Calculated properties

formula, space group, system, method, remark, formation energy from the elements [eV per atom], expt.
HfS2, R-3m, -, RPA@PBEsol, doubtful: it includes the strain energy of another functional's geometry, -1.78, -
W2AlInS8, C2/m, C2/m order with 100% unlike pairs, r²SCAN, -, -0.67, -
tellurium dioxide, C2/c, -, rMS-RPBEl, doubtful: it includes the strain energy of another functional's geometry, -0.86, "TeO2 (P43212): formation enthalpy -322.7 kJ/mol, or -1.115 eV/atom (298.15 K)"
LuWO4, I4_1/a, -, optPBE-vdW, doubtful: it includes the strain energy of another functional's geometry, -2.83, -
C28H14O6, P21/c, -, PBEsol+D3, doubtful: it includes the strain energy of another functional's geometry, -0.13, -
ordered AuTe0.25Se0.25S1.5, P1, -, PET-OMat-S (machine-learned potential), doubtful: it relaxed to a cell whose proportions differ from the given one's by over 8%, 0.06, -
C23H11F5Te2S2, P-1, -, BEEF-vdW, -, -0.17, -
Ni2Cu4Al, R3m, -, GGA-PBEsol, -, -0.04, -